When a S_Cl center (site 4 of 8) in ordered Mg0.25Zn0.75Cl2 (P1) (substitution level 1/16) is calculated with r2SCAN, the lattice constant a is 6.106 Å, the b-axis length is 6.518 Å, the c-axis length is 7.781 Å, the ⟨d⟩ from the doped site to its 2 NNs is 2.280 Å and the volume change per atom is -0.863 %.

We ran PBEsol on the (10-10) surface of Pb4S3Se (R-3m) (6.1 Å film) and found that its CBM depth below vacuum is 4.2 eV.

We ran PBE on NaLiNb2O6 (R3) and found that its largest normal-mode wavenumber at the simulation cell's Brillouin-zone center is 866.5 cm-1 and its energy relative to the composition-weighted average of LiNbO3 and NaNbO3 in their R3c forms is 15.55 meV per atom.

When a N_O center (site 3 of 5) in coesite (silica) (substitution level 1/16) is calculated with r2SCAN, the lattice constant a is 7.241 Å, the b-axis length is 12.52 Å, the c-axis length is 7.174 Å, the ⟨d⟩ from the doped site to its 2 NNs is 1.683 Å and the volume change per atom is 1.906 %.

Experiment gives WMoS4 (alloy, P63/mmc) a smallest direct gap of 1.92 eV (80 K, reflectance). We ran HSE06@PBE on WMoS4 (Pmmn) and found that its theoretical min. direct gap is 1.959 eV.

Measurements on SiC (phase not stated) find a Young's modulus of 480 GPa. Measurements on SiC (α, P63mc) find a shear modulus of 179 GPa. When rock salt silicon carbide (Fm-3m) is calculated with GFN1-xTB (tight binding), the shear modulus (VRH average) is 203.2 GPa, the Hill Young's modulus EH is 475.2 GPa, the C11 is 448.3 GPa, the C12 is 134.9 GPa and the C44 is 241.8 GPa.

When ZnCdSe2 (R3m) is calculated with Stillinger-Weber (force field), the V/N is 25 Å³/atom.

We ran PBE on Hg substituting for Ga (site 1 of 2) in Ga2AlN3 (P63mc) (1 in 12) and found that its lattice constant a is 3.205 Å, its c-axis length is 15.72 Å, its ⟨d⟩ from the doped site to its 4 NNs is 2.233 Å and its volume change per atom is 2.297 %.

We ran r2SCAN on Ag2Mg3Zn (P63/mmc) and found that its enthalpy of formation is 0.1 eV per atom.

We ran PBEsol on a Cl_O center in sinoite (disilicon dinitride oxide) (substitution level 1/6) and found that its lattice constant a is 9.265 Å, its b-axis length is 5.524 Å, its c-axis length is 4.864 Å, its ⟨d⟩ from the doped site to its 2 NNs is 2.213 Å and its volume change per atom is 3.697 %.

We ran HSE06 on the ordered Mg0.5Zn0.5Se(11-20) surface (R3m) (10.2-Å-thick slab) and found that its VBM depth below vacuum is 6.5 eV.

When a Li_i^0 center in InGa3Al2N6 (P3m1) (pure-element reservoirs, 36-atom supercell) is calculated with PBE+D4 (remark: doubtful: it includes the strain energy of another functional's geometry), the formation energy is 1.5 eV.

We ran LDA on the (100) surface of ZrO2 (zirconia) (Pca21) (5.3-Å-thick slab) and found that its VBM depth below vacuum is 7.7 eV.

When a sheet of Mo2S3Se (Cm) (1 layer) is calculated with LDA, the electron band mass is 0.51 m₀.

We ran PBE+D3 on the ordered Sn0.5Si0.5O2(010) surface (Cmmm) (6.4-Å-thick slab) and found that its theoretical band-gap energy is 1.3 eV.

When the (110) surface of zinc-blende CuCl (F-43m) (9.4 Å film) is calculated with r2SCAN, the VBM depth below vacuum is 5.3 eV.

When a Ge_As center in c-boron arsenide (substitution level 1/16) is calculated with PBEsol, the lattice constant a is 4.777 Å, the ⟨d⟩ from the doped site to its 4 NNs is 2.074 Å and the volume change per atom is -0.072 %.

When a two-dimensional structure of PbTiCl6 (R3) (thickness of 2 layers) is calculated with LDA, the electron band mass is 3.77 m₀.

When the ordered Cd0.5Zn0.5S(11-20) surface (P3m1) (3.9-Å-thick slab) is calculated with PBEsol, the CBM depth below vacuum is 3.6 eV.

We ran revPBE on the Li3GaAl2O6(100) surface (C2/m) (4.3-Å-thick slab) and found that its CBM depth below vacuum is 2.0 eV.

Experimentally, Ba2CaMoO6 (Fm-3m) has a volume of 14.71 Å³/atom (diffraction). When double perovskite Ba2CaMoO6 is calculated with PET-OMAD-S (machine-learned potential), the V/N is 15 Å³/atom.

We ran HSEsol on CdMg7S6Te2 (P3m1) and found that its theoretical largest gap near EF is 1.562 eV and its theoretical energy of the lowest unoccupied state relative to the highest occupied state is 1.562 eV.

We ran MACE-MPA-0 (machine-learned potential) on RuIrCo (P3m1) and found that its softest optical mode frequency at q = 0 (negative if unstable) is 99.31 cm-1.

When MnSeO3 (manganese selenite) (Pnma) is calculated with PBEsol (remark: not the ground state), the total magnetic moment per atom is 1.0 Bohr magnetons per atom.

When a Mn_Ti center in Nb2TiMoN4 (P-3m1) (substitution level 1/4) is calculated with PBE (remark: doubtful), the lattice constant a is 2.900 Å, the c-axis length is 11.32 Å, the ⟨d⟩ from the doped site to its 6 NNs is 2.115 Å and the volume change per atom is -1.240 %.

We ran PBEsol on IrAl3 (Pm-3m) and found that its electronic DOS in a window of about ±0.2 eV centered on the Fermi energy is 0.268 states/eV per atom and its Fermi-surface average of vF is 9.436 10⁵ m/s.

We ran PBEsol on Ga2Al2SbAs3 (Fmm2) and found that its enthalpy of formation is -0.3 eV per atom.

We ran PBE on the MnFeCo2(010) surface (Imm2) (8.0-Å-thick slab) and found that its electronic DOS in a window of about ±0.2 eV centered on the Fermi energy is 0.938 states/eV per atom, its electron spin polarization in an energy window around EF is -23.75 % and its max. atomic spin moment ms is 3.464 Bohr magnetons.

When a Si_i^0 center in diamond cubic silicon (Fd-3m) (32-atom supercell) is calculated with PBEsol, the total spin magnetic moment of the cell is 0.019 Bohr magnetons and the max. atomic spin moment ms is 0.001 Bohr magnetons.

Experiment gives bulk ZnSe0.5Te0.5 (alloy, F-43m) a band gap of 2.3 eV. We ran HSE06@PBE on the ordered ZnSe0.5Te0.5(11-20) surface (P3m1) (6.2-Å-thick slab) and found that its theoretical min. direct gap is 2.991 eV.

In the lab, CdS (phase not stated) shows an ionisation energy of 6.7 eV (single crystal, (110) face, 1x1 surface). We ran SCAN on the (110) surface of hawleyite (cadmium sulfide) (10.3-Å-thick slab) and found that its VBM depth below vacuum is 6.2 eV.

We ran PBEsol on a Cu_Pt center in K2PtC2 (P-3m1) (substitution level 1/6) (remark: doubtful) and found that its substitution energy E_sub is 1.4 eV.